olivine-type Mg2GeSe4
functional: PBE0
calculated band-gap energy: 3.2 eV
observed: band gap 2.02 eV (orthorhombic, single crystal)

demicheleite-(Cl) (bismuth sulfide chloride)
functional: optB88-vdW
calculated band-gap energy: 1.8 eV
observed: band gap 1.89 eV (experimental value quoted from Springer Materials)

layered perovskite Sr2RuO4 [I4/mmm]
functional: r2SCAN
compression modulus: 146 GPa

B27 iron monoboride
functional: PET-OMat (a learned potential that was trained on PBE), at its own relaxed structure and not DFT's
V/N: 8 Å3/atom
observed: volume 8.23 Å³/atom (300 K, diffraction)